Simulation summary

Crystal & Space group & System & Method & Cell volume per atom [Å³/atom] & experiment \\
\hline
K$_4$Na$_3$Tl$_2$Lu$_9$O$_{18}$ & C2/m, monoclinic & - & r2SCANh & 14.7 & - \\
Cu2Sb-type MnAlGe & P4/nmm & - & PBE & 14.9 & volume = 15.15 Å³/atom (diffraction) \\
HgV2O6 & C2 & - & r²SCAN & 22.4 & HgV2O6 (Pbca): volume = 11.69 Å³/atom (293 K, diffraction) \\
NiV2N2 & I4/mmm & - & r²SCAN & 9.5 & - \\
RbTlTe & P4/nmm, tetragonal & - & r2SCAN+rVV10 & 40.5 & - \\
LiBeNiCo3O8 & R3m & no spin & r2SCAN+U & 8.5 & - \\
BaLaCu$_4$O$_8$ & Immm, orthorhombic & - & r²SCAN & 14.4 & - \\
LaSnF$_7$ & Pmmn, orthorhombic & - & r2SCAN+rVV10 & 13.7 & - \\
Ti$_2$OTe$_2$ & I4/mmm, tetragonal & - & r2SCAN+D4 & 22.7 & - \\
SrCuMnAsO6 & C2 & - & r²SCAN & 13.0 & - \\
Sr$_2$(SeO$_3$)(SeO$_4$) & P$\bar{1}$, triclinic & - & r2SCANh & 15.4 & - \\
G-phase Zr$_6$Co$_7$Al$_{16}$ & - & - & r²SCAN & 14.9 & - \\
BaPb$_2$TeO$_6$ & C2/m, monoclinic & - & r2SCANh & 16.8 & - \\
NaRu$_2$As$_2$ & I4/mmm, tetragonal & NSP calculation & r²SCAN & 17.9 & - \\
NaPN$_2$ & Pna2$_1$, orthorhombic & - & r²SCAN & 10.8 & NaPN2 (I-42d): volume = 10.78 Å³/atom (diffraction) \\
RbMoI$_6$ & P2$_1$/m, monoclinic & - & r2SCAN+rVV10 & 42.4 & - \\
LuPt$_2$ & Fd$\bar{3}$m, cubic & - & PBE & 18.5 & - \\
BiHgO$_2$I & Cmcm, orthorhombic & - & r2SCAN+rVV10 & 20.9 & - \\
LiTcO$_3$ & R3c, rhombohedral & - & r²SCAN & 9.8 & - \\
Mn$_2$WMoO$_6$ & P1, triclinic & - & r2SCAN+U & 11.8 & - \\
LaI3 & Fddd & - & r²SCAN & 52.6 & - \\
ScSn$_2$TaO$_6$ & Pc, monoclinic & - & r2SCAN+rVV10 & 13.7 & - \\
Na$_2$Mg$_3$C$_6$Cl$_8$ & C2/m, monoclinic & - & r2SCAN+rVV10 & 18.4 & - \\
Ni$_2$GeF$_8$ & C2/m, monoclinic & - & r2SCAN+rVV10 & 12.6 & - \\